Simulation summary

We ran GGA-PBEsol on tetragonal LaTeCl (P4/nmm) and found that its lowest optical phonon frequency at Γ (imaginary shown as negative) is 60.95 1/cm.

When orthorhombic CoAuSi₂ (Pmn2₁) is calculated with MACE-MPA-0 (machine-learned potential), the lowest optical phonon frequency at Γ (imaginary shown as negative) is 46.44 1/cm.

When tetragonal SrTiO₃ (P4mm) (at 20 GPa) is calculated with GGA-PBEsol, the lowest optical phonon frequency at Γ (imaginary shown as negative) is 145.5 1/cm, the one-third of the trace of the high-frequency dielectric tensor is 6.259, the n_avg (long-wavelength limit, mean over directions) is 2.502 and the n_e − n_o is 0.000. As measured, SrTiO3 (cubic perovskite, Pm-3m) at ambient pressure has an electronic permittivity of 5.1 (single crystal, ellipsometry). As measured, SrTiO3 (cubic, Pm-3m) at ambient pressure has a refractive index of 2.41 (298 K). As measured, SrTiO3 (phase not stated) at ambient pressure has a size of the birefringence of 0.001 (single crystal, 99% 18O-substituted, ferroelectric, approximate low-temperature maximum, zero field, rotating analyzer).

We ran BLYP on cubic LuGa₃ (Pm3̄m) (under uniaxial strain of +4.5% in the [111] direction) and found that its lowest optical phonon frequency at Γ (imaginary shown as negative) is 86.10 1/cm.

We ran RPBE on a sheet of NbSe2 and found that its lowest optical phonon frequency at Γ (imaginary shown as negative) is 120.8 1/cm.

We ran LDA on orthorhombic ZrSnO₄ (Cmmm) and found that its lowest optical phonon frequency at Γ (imaginary shown as negative) is 112.8 1/cm, its one-third of the trace of the high-frequency dielectric tensor is 4.666 and its n_avg (long-wavelength limit, mean over directions) is 2.160.

We ran GGA-PBEsol on trigonal Ce₂ZrSe₆ (P3̄m1) and found that its lowest optical phonon frequency at Γ (imaginary shown as negative) is 29.54 1/cm.

We ran GGA-PBEsol on rhombohedral GaAlAs₂ (R3m) ((0001) in-plane biaxial strain of -1.6%) and found that its lowest optical phonon frequency at Γ (imaginary shown as negative) is 52.40 1/cm.